Crystal	Space group	System	expt.	Theory	Remark	Result
BN	F-43m	uniaxial strain ε = -1.2% along [110]	-	non-SCC DFTB (tight binding)	-	lowest optical phonon at the zone centre (negative if imaginary) 864.0 cm⁻¹
ordered Ga0.75Al0.25As	Pmm2	(100)-plane biaxial strain: +2%, cell clamped out of plane	-	DFT (PBEsol)	-	mean distance to the nearest neighbour 2.478 Å; shortest distance from Ga to its first shell of neighbours 2.478 Å; longest distance from Ga to its first shell of neighbours 2.497 Å
LaAu2	Imma	-	-	MACE-MPA-0 (machine-learned potential)	-	volume 24.3 Å³ per atom
Ga2NAs	P3m1	-1% biaxial strain in the (10-10) plane	-	DFT (PBE)	-	volume 17.2 Å³ per atom
AlTiTaO6	P42nm	-	-	DFT (PBE)	-	formation energy -2.95 eV per atom
Cd2Sb2O5	P-3m1	-	-	r²SCAN+rVV10	doubtful	density of states within about 0.2 eV of the Fermi level 0.049 states/eV per atom
θ-Al2O3	C2/m	(001)-plane biaxial strain: +4.5%, cell clamped out of plane	-	rigid-ion Morse (force field)	-	energy relative to the unstrained cell 50.40 meV/atom; mean in-plane stress, positive in tension 18.61 GPa
Ge4ScBi3Te10	Pm	-	-	DFT (PBEsol)	-	formation energy -0.25 eV per atom
Ge2CO2	-	two-dimensional crystal, biaxial in-plane strain ε = +1.5%	-	PBE0@PBE	-	ionization potential 8.82 eV
ordered Cd0.5Zn0.5Se	R3m	-	Cd0.5Zn0.5Se (alloy, F-43m): band gap 2.1 eV (experimental value quoted from Adachi's 2009 compilation)	HSE06@PBE	-	calculated smallest direct gap 1.597 eV
Sn2GeSiN4	P21	on the lattice of Zn2GeSiN4	-	HSE06@PBE	-	calculated smallest direct gap 0.662 eV
Ni3Cu3Sn2	Pmm2	shear strain of +4.5% between the [010] and [001] directions	-	r²SCAN+rVV10	-	density of states within about 0.2 eV of the Fermi level 0.512 states/eV per atom